Compound	Space group	System	measured	Theory	Remark	Result
(100) ordered In0.6Al0.4As0.4Sb0.6 surface	Imm2, no. 44	8.9 Å thin film	-	DFT-PBE	-	ionization potential (IP) 4.7 eV
(111) GdPt3 surface	Pm-3m, no. 221	9.4 Å thin film	-	DFT-PBEsol	-	density of electronic states g(E) within roughly 0.2 eV on either side of the Fermi level 0.920 states/eV per atom; spin polarisation of the electronic states near the Fermi level -1.09 %; largest single-site spin moment (m_max) 6.930 Bohr magnetons
Na	P63/mmc, no. 194	-	density = 1.009 g/cm³ (hcp, 5 K, X-ray)	DFT-PBEsol	-	density ρ 1.075 g/cm^3
ZnTe	P6422, no. 181	-	ZnTe (cubic, F-43m): band gap = 2.26 eV (300 K)	HSE06@PBE	-	calculated smallest valence-to-conduction band gap at the same k-point 1.280 eV
(110) BaSrBiCl surface	P4/mmm, no. 123	13.2 Å thin film	-	hybrid DFT (HSE06)	-	ionization potential (IP) 3.6 eV
argutite (GeO2)	-	-	formation enthalpy = -580.1 kJ/mol (298.15 K)	SevenNet-l3i5 (machine-learned potential)	-	formation energy from the elements -1.6 eV atom⁻¹
(010) MnP-type PtSi surface	-	3.6 Å thin film	-	AM05	doubtful: the result may have an error that comes from the set-up or the analysis	density of electronic states g(E) within roughly 0.4 eV on either side of the Fermi level 0.675 states/eV per atom
(010) Mg2SnS3 surface	Immm, no. 71	8.2 Å thin film	-	hybrid DFT (HSE06)	-	EA 3.1 eV
CuI	P3m1, no. 156	-	CuI (zincblende, F-43m): band gap = 3.1 eV	DFT (LDA)	-	calculated smallest valence-to-conduction band gap at the same k-point 1.379 eV
Sn2S3Te	P3m1	neutral S-on-Sn antisite (next to 6 S), 24-atom cell	-	DFT (LDA)	-	density of electronic states g(E) within roughly 0.4 eV on either side of the Fermi level 0.297 states/eV per atom
Sn3C2Ge	P3m1	-	-	DFT (LDA)	-	calculated bandgap energy 0.0 eV
ordered In0.5Ga1.5C3N6	R3, no. 146	-	-	PBE+D4	-	mh* (harmonic average over directions) 1.787 m_e